Simulation summary

PET-OMat-S (machine-learned potential) predicts that ordered ZrSi0.25Ge0.75 in Pmm2, no. 25 (remark: without LO-TO splitting) has a highest zone-center phonon of 324 cm⁻¹. GGA-PBEsol gives RbLiTa2O6 in Fm-3m, no. 225 (at 2.5 GPa) (remark: without LO-TO splitting) a highest zone-center phonon of 947 cm⁻¹. PET-OMat-S (machine-learned potential) gives 211 MAX phase Ti2AlC (remark: without LO-TO splitting) a highest zone-center phonon of 649 cm⁻¹. LDA predicts that ordered Hf0.5Ti0.5O2 in I-4m2, no. 119 (+2.4% (001) biaxial strain) (remark: without LO-TO splitting) has a highest zone-center phonon of 644 cm⁻¹. SevenNet-0 (machine-learned potential) gives MgNb2O6 in Cmmm, no. 65 (remark: without LO-TO splitting) a highest zone-center phonon of 800 cm⁻¹. When MgNb2O6 (Pbcn) is measured, the highest zone-centre phonon is 906.8 cm⁻¹ (powder, doped, Raman). PET-OMat-S (machine-learned potential) predicts that ordered Ge1.5Si1.5N4 in R3, no. 146 (remark: without LO-TO splitting) has a highest zone-center phonon of 878 cm⁻¹. GGA-PBE gives hexagonal LaCl3 ((0001)-plane biaxial strain: -2.4%, cell clamped out of plane) (remark: without LO-TO splitting) a highest zone-center phonon of 254 cm⁻¹. As measured, unstrained LaCl3 (P63/m) has a highest zone-centre phonon of 217 cm⁻¹ (Raman scattering). PET-OMAD-S (machine-learned potential) predicts that ScGaAl6N8 in Pm, no. 6 (remark: without LO-TO splitting) has a highest zone-center phonon of 797 cm⁻¹. GGA-PBEsol gives Al2PAs in R3m (remark: without LO-TO splitting) a highest zone-center phonon of 415 cm⁻¹. GGA-PBEsol predicts that a sheet of ordered W0.5Mo0.5Se2 (remark: without LO-TO splitting) has a highest zone-center phonon of 343 cm⁻¹. r²SCAN predicts that rock-salt HgS in Fm-3m (remark: without LO-TO splitting) has a highest zone-center phonon of 126 cm⁻¹. In experiments on HgS (cinnabar, P3121), the highest zone-centre phonon is 347.6 cm⁻¹ (powder, Raman spectroscopy). MACE-MPA-0 (machine-learned potential) predicts that Mg2HgSeTe2 in I-4m2, no. 119 (remark: without LO-TO splitting) has a highest zone-center phonon of 253 cm⁻¹. SevenNet-l3i5 (machine-learned potential) predicts that Mg2PBr in P3m1, no. 156 (remark: without LO-TO splitting) has a highest zone-center phonon of 295 cm⁻¹. GGA-PBEsol predicts that ordered Sn0.5Ge0.25Si0.25 in P-4m2, no. 115 (remark: without LO-TO splitting) has a highest zone-center phonon of 329 cm⁻¹. LAK predicts that beta-GaN (at 1.5 GPa) (remark: without LO-TO splitting) has a highest zone-center phonon of 556 cm⁻¹. Experiment gives GaN (F-43m) at ambient pressure a highest zone-centre phonon of 552 cm⁻¹. GGA-PBE predicts that Pb2HfTiO6 in R3m (remark: without LO-TO splitting) has a highest zone-center phonon of 778 cm⁻¹. GGA-PBEsol predicts that CsCl-type TiRu (remark: without LO-TO splitting) has a highest zone-center phonon of 231 cm⁻¹. LDA gives SnPbSSe in R3m, no. 160 (remark: without LO-TO splitting) a highest zone-center phonon of 188 cm⁻¹. PBE+D3(BJ) gives ordered In0.5Ga0.5Se in P-3m1, no. 164 ((0001)-plane biaxial strain: +2.4%, cell clamped out of plane) (remark: without LO-TO splitting) a highest zone-center phonon of 252 cm⁻¹. LDA predicts that fluorite-type CoSi2 in Fm-3m, no. 225 (+1.2% [111] uniaxial strain) (remark: without LO-TO splitting) has a highest zone-center phonon of 347 cm⁻¹. SevenNet-l3i5 (machine-learned potential) predicts that ordered In0.2Al0.8Sb in Cm, no. 8 (remark: without LO-TO splitting) has a highest zone-center phonon of 275 cm⁻¹. MACE-MPA-0 (machine-learned potential) predicts that NbTa3O8 in C2/m (remark: without LO-TO splitting) has a highest zone-center phonon of 621 cm⁻¹. GGA-PBE predicts that vacancy-ordered double perovskite K2SnBr6 in Fm-3m, no. 225 (-1% (110) biaxial strain) (remark: without LO-TO splitting) has a highest zone-center phonon of 204 cm⁻¹. PET-OMAD-S (machine-learned potential) gives ScBN2 in P3m1 (remark: without LO-TO splitting) a highest zone-center phonon of 1041 cm⁻¹. rev-vdW-DF2 gives 1T-TiS2 in P-3m1, no. 164 (+2% (0001) biaxial strain) (remark: without LO-TO splitting) a highest zone-center phonon of 355 cm⁻¹. MACE-MPA-0 (machine-learned potential) gives CuAl3 in P4/mmm, no. 123 (remark: without LO-TO splitting) a highest zone-center phonon of 269 cm⁻¹. PBE+D3(BJ) predicts that ordered GaP0.5As0.5 in P3m1, no. 156 (remark: without LO-TO splitting) has a highest zone-center phonon of 355 cm⁻¹. PET-OMat-S (machine-learned potential) predicts that Pt3Zn3Sn2 in Pm, no. 6 (remark: without LO-TO splitting) has a highest zone-center phonon of 205 cm⁻¹. r²SCAN gives AlCu in P4/mmm (+2% biaxial strain in the (110) plane) (remark: without LO-TO splitting) a highest zone-center phonon of 254 cm⁻¹. PET-OMAD-S (machine-learned potential) predicts that ZrTi2NbSi8 in Pm (remark: without LO-TO splitting) has a highest zone-center phonon of 451 cm⁻¹. MACE-MPA-0 (machine-learned potential) gives MoMg in Pm-3m, no. 221 (using the TiMg cell parameters) (remark: without LO-TO splitting) a highest zone-center phonon of 212 cm⁻¹. GGA-PBE predicts that LiAlTe2 in I-42d, no. 122 (remark: without LO-TO splitting) has a highest zone-center phonon of 329 cm⁻¹.